Computed values

DFT (PBE) run on orthorhombic Mn2FeCo [Pmm2, #25], -2% [001] uniaxial strain (remark: doubtful) finished: distance from manganese to the furthest atom in its first coordination sphere = 2.486 Å, average Poisson strain = 0.504 %
DFT (r2SCAN) run on CsRbAgAuCl6 [F-43m] finished: density of states N(E) averaged over approximately E_F ± 0.2 eV = 0.232 states/eV per atom
DFT (PBE) run on tetragonal lanthanum copper oxysulfide [P4/nmm, #129], under biaxial strain of +1.5% in the (110) plane, other dimensions fixed finished: static k value = 30.1
GW (G0W0@PBE) run on naquite (iron monosilicide), pressurized to 6 GPa (remark: doubtful: the step to a band edge, which was taken from another method's bands, may not hold here) finished: calculated smallest direct gap = 0.197 eV; vs expt.: FeSi (P213) at ambient pressure: smallest direct gap = 0.08 eV (single crystal, 4.2 K, infrared reflectivity and THz spectroscopy)
DFT (r2SCAN) run on ferroelectric lithium niobate [R3c, #161], -1.5% [11-20] uniaxial strain finished: cell volume per atom = 10.5 A^3/atom; vs expt.: unstrained LiNbO3 (R3c): volume = 10.63 Å³/atom (293 K, diffraction)
rigid-ion Morse (force field) run on orthorhombic MgZn3O4 [Amm2, #38] finished: cell volume per atom = 11.8 A^3/atom
WC run on IrCo2 [C2/m] finished: density of states N(E) averaged over approximately E_F ± 0.2 eV = 1.452 states/eV per atom, spin polarization near E_F = -23.07 %, maximum atom-resolved spin moment = 1.663 μB
DFT (r2SCAN) run on trigonal CdZnO2 [P3m1, #156], biaxial ε_∥ = +3%, (0001) plane finished: lattice parameter a = 3.497 Å, c = 10.90 Å, density = 6.034 g cm⁻³, average nearest-neighbor distance = 2.053 Å, shortest Zn–neighbor distance in the first coordination shell = 1.955 Å, distance from zinc to the furthest atom in its first coordination sphere = 2.075 Å
DFT (PBEsol) run on rhombohedral Li3Fe3TeO8 [R-3m, #166], -0.8% [0001] uniaxial strain finished: average Poisson strain = 0.100 %
DFT (PBE) run on monoclinic InGaAl2N4 [Pm, #6] finished: cell volume per atom = 12.2 A^3/atom
DFT (PBEsol) run on rhombohedral Ti2Si3C5 [R3m, #160], using the Nb2Si3C5 cell parameters finished: average nearest-neighbor distance = 1.949 Å, mean distance d_avg of the 4 nearest atoms from the Ti site = 2.026 Å
DFT (LDA) run on monoclinic CaLa2HfO6 [P21/c, #14] (remark: doubtful: it includes the strain energy of another functional's geometry) finished: E_f = -3.78 eV per atom
WC run on cubic CsK [Pm-3m, #221], under biaxial strain of -3% in the (001) plane, other dimensions fixed finished: density of states N(E) averaged over approximately E_F ± 0.2 eV = 0.970 states/eV per atom, average Fermi velocity = 4.269 10⁵ m/s, total energy per atom referenced to zero strain = 1.609 meV per atom, mean in-plane stress σ_∥ (positive = tensile) = -0.170 GPa
WC run on monoclinic Al2B3N3P2 [Cm, #8], pressurized to 5 GPa finished: average electron effective mass = 0.43 mₑ
PBE0 run on tetragonal LaBiAl2O6 [P4/nbm, #125] (remark: doubtful: it includes the strain energy of another functional's geometry) finished: E − E(I-42m ordering) = 2.930 meV per atom
DFT (PBEsol) run on SiO2 [Ima2] finished: lattice parameter a = 9.821 Å, unit cell dimension b = 8.645 Å, c = 5.148 Å, density = 1.826 g cm⁻³, average nearest-neighbor distance = 1.615 Å, shortest O–neighbor distance in the first coordination shell = 1.609 Å; vs expt.: SiO2 (amorphous, fused quartz glass): density = 2.2 g/cm³ (293 K)
DFT (r2SCAN) run on TiSn2S3Se3, sheet, uniaxially strained by +1% along a shortest lattice vector (remark: doubtful) finished: CBM depth below vacuum = 6.03 eV
r2SCAN+rVV10 run on tetragonal Sc2O2Se [I4/mmm, #139] finished: calculated band-gap energy = 1.56 eV
DFT (PBEsol) run on cubic zirconium [Fm-3m, #225] finished: density of states N(E) averaged over approximately E_F ± 0.2 eV = 1.429 states/eV per atom, average Fermi velocity = 5.076 10⁵ m/s
SevenNet-l3i5 (machine-learned potential) run on tetragonal CaPbHf2O6 [P4/mmm, #123] finished: E_f = -2.90 eV per atom
GFN1-xTB (tight binding) run on monoclinic Ga7BP8 [Pm, #6] finished: polycrystalline shear modulus in the Voigt-Reuss-Hill approximation = 41.69 GPa, Hill Young's modulus E_H = 105.5 GPa, VRH Poisson's ratio = 0.266, empirical-model Hv = 6.295 GPa, longitudinal sound velocity v_l (polycrystalline) = 5.959 km s⁻¹, shear sound speed (polycrystalline) = 3.365 km s⁻¹
WC run on tetragonal As2TaNb3Ge4Sb2 [I4mm, #107] finished: density of states N(E) averaged over approximately E_F ± 0.4 eV = 0.288 states/eV per atom
PET-OMat-S (machine-learned potential) run on MoO3 [Pm-3m], on the lattice of ReO3 finished: lowest zone-center optical phonon frequency (negative if imaginary) = -296.9 cm⁻¹
DFT (PBEsol) run on HfVO4 [Pc] finished: cell volume per atom = 10.4 A^3/atom
DFT (PBE) run on Tl2As2SnS6 [P-3] finished: cell volume per atom = 27.0 A^3/atom; vs expt.: volume = 25.17 Å³/atom (diffraction)
MACE-MPA-0 (machine-learned potential) run on rock-salt GaAs [Fm-3m] finished: polycrystalline shear modulus in the Voigt-Reuss-Hill approximation = 35.41 GPa, Hill Young's modulus E_H = 91.70 GPa, elastic stiffness c11 = 156.1 GPa, elastic stiffness c12 = 33.62 GPa, elastic stiffness c44 = 24.14 GPa, VRH Poisson's ratio = 0.295; vs expt.: GaAs (F-43m): Poisson's ratio = 0.24; GaAs (zincblende, F-43m): shear modulus = 48.8 GPa (isotropic polycrystal average), Young's modulus = 120 GPa
DFT (PBE) run on trigonal GaAl2AsSb2 [P3m1, #156], biaxial ε_∥ = +2%, (11-20) plane finished: out-of-plane strain ε_⊥ for the (11-20) orientation = -1.040 %
PBE0@PBE run on MoS2, sheet, +0.5% uniaxial strain along a shortest lattice vector finished: calculated band-gap energy = 2.81 eV
DFT (r2SCAN) run on shandite Ni3Pb2S2, biaxial ε_∥ = +3%, (0001) plane finished: mean in-plane stress σ_∥ (positive = tensile) = 2.828 GPa
DFT (PBE) run on rock-salt tantalum carbide [Fm-3m, #225] finished: cell volume per atom = 11.2 A^3/atom; vs expt.: volume = 11.04 Å³/atom (diffraction)
PBE+D3(BJ) run on trigonal selenium finished: polycrystalline shear modulus in the Voigt-Reuss-Hill approximation = 19.02 GPa, Hill Young's modulus E_H = 46.41 GPa, total-energy difference E − E_P3121 = 0.00 meV per atom; vs expt.: shear modulus = 6.46 GPa (gray), Young's modulus = 24 GPa
DFT (PBEsol) run on orthorhombic La3Fe2AlO9 [Cmmm, #65] finished: cell volume per atom = 11.0 A^3/atom